Computed values

At the HSE06 hybrid DFT level, cubic perovskite SrCoO3 (Pm-3m) (-2.4% biaxial strain in the (001) plane, other dimensions held) shows a maximum local spin moment of 1.983 μ_B. In experiments on SrCoO3 (cubic perovskite, Pm-3m), the ordered moment is 2.5 μB (single crystal, for Co, high-pressure synthesis). At the DFT-LDA level, CeAg2Ga2 (I4/mmm) shows a maximum local spin moment of 0.589 μ_B. At the DFT (PBE) level, trigonal HgMn5Te6 (P3m1) shows a maximum local spin moment of 4.362 μ_B. At the PBE+U level, ilmenite-type MnNiO3 (-1.6% (11-20) biaxial strain) shows a maximum local spin moment of 2.901 μ_B. In experiments on unstrained MnNiO3 (R-3), the ordered moment is 2.2 μB (for Mn, neutron diffraction). At the PBE+U level, NaLi2VO4 (Pmn21) shows a maximum local spin moment of 0.000 μ_B. According to r2SCAN meta-GGA, Y4CoO7 (P-1) has a maximum local spin moment of 2.520 μ_B. At the HSE06 hybrid DFT level, LiCuVO4 (Imma) shows a maximum local spin moment of 0.736 μ_B. Experiment gives it an ordered moment of 0.31 μB (orthorhombically distorted inverse spinel, single crystal, for Cu, elastic neutron diffraction). According to DFT (PBE), rhombohedral Li2Mn3NiO8 (R-3m) (+0.5% (0001) biaxial strain) (remark: not the ground state) has a maximum local spin moment of 2.460 μ_B, an E_strained − E_unstrained of 0.456 meV per atom and a mean in-plane normal stress in the tension-positive convention of 1.417 GPa. Experimentally, LiNi0.5Mn1.5O4 (P4332) has an ordered moment of 2.8 μB (for Mn, at 5 K, by neutron diffraction, on a powder). According to PBE+U, orthorhombic IrNiO8Sr4 (Cmmm) has a maximum local spin moment of 1.790 μ_B. At the HSEsol level, monoclinic CrCsP2Se7 (C2) (at 2 GPa) shows a maximum local spin moment of 3.073 μ_B. According to WC, monoclinic Cs2FeGaS4 (C2) (+3% (001) biaxial strain) has a maximum local spin moment of 3.524 μ_B. According to r2SCAN meta-GGA, tetragonal FeLiMg6O8 (P4/mmm) has a maximum local spin moment of 4.150 μ_B. According to DFT (PBEsol), rhombohedral AlSe3V (R32) (remark: doubtful) has a maximum local spin moment of 1.734 μ_B. According to LDA+U, orthorhombic Br2Cr2OS (Pmm2) has a maximum local spin moment of 3.034 μ_B. According to DFT (PBE), tetragonal FeNbO4 (I-4m2) (remark: not the ground state) has a maximum local spin moment of 3.961 μ_B. According to DFT (PBE), rhombohedral CdMnTe2 (R3m) (remark: not the ground state) has a maximum local spin moment of 4.165 μ_B. At the PBE+U level, tetragonal LiMnO4P (I-4) shows a maximum local spin moment of 4.519 μ_B. Measurements on LiMnO4P (olivine, Pnma) find an ordered moment of 5.2 μB (for Mn, neutron diffraction). At the DFT (PBE) level, tetragonal LaLiO4V (P4/nmm) (FM state) shows a maximum local spin moment of 0.566 μ_B. According to AM05, tetragonal Ba2O6RuZr (P4/mmm) (remark: not the ground state; doubtful) has a maximum local spin moment of 0.001 μ_B. At the rev-vdW-DF2 level, Cr2O3 (R-3c) (at 2.5 GPa) shows a maximum local spin moment of 2.613 μ_B. Experiment gives Cr2O3 (R-3c) at ambient pressure an ordered moment of 2.76 μB (for Cr, extrapolated to 0 K). At the r2SCAN+rVV10 level, tetragonal BaO6Ru2Sr (P4/mmm) (remark: doubtful) shows a maximum local spin moment of 1.459 μ_B. At the r2SCAN meta-GGA level, monoclinic AgMnO8Si3 (Pc) shows a maximum local spin moment of 3.730 μ_B. According to r2SCAN meta-GGA, monoclinic BiO10V4 (C2/m) has a maximum local spin moment of 1.050 μ_B. According to PBE+U, orthorhombic EuS3Zr (Pnma) has a maximum local spin moment of 6.710 μ_B. At the DFT (PBE) level, tetragonal ErGdO8V2 (I-4m2) (applied [110]–[001] shear of +3.6%) shows a maximum local spin moment of 6.820 μ_B and a shear component of the stress tensor of 1.439 GPa. At the WC level, Gd2O3 (P-3m1) (on the lattice of La2O3) shows a maximum local spin moment of 6.906 μ_B. At the DFT (PBE) level, hexagonal Co6Ge6Mg (P6/mmm) shows a maximum local spin moment of 0.000 μ_B. According to DFT-LDA, trigonal CdMnS2 (P3m1) (remark: not the ground state) has a maximum local spin moment of 4.670 μ_B. According to DFT (PBEsol), Ba2NdSbO6 (R-3) has a maximum local spin moment of 2.820 μ_B. At the HSE06 hybrid DFT level, Bi2FeAlO6 (R3) (remark: not the ground state) shows a maximum local spin moment of 4.194 μ_B. At the PBE+U level, monoclinic CoGe2MgO6 (C2/c) shows a maximum local spin moment of 2.740 μ_B. At the DFT (PBE) level, tetragonal Co2EuSi2 (I4/mmm) shows a maximum local spin moment of 6.403 μ_B.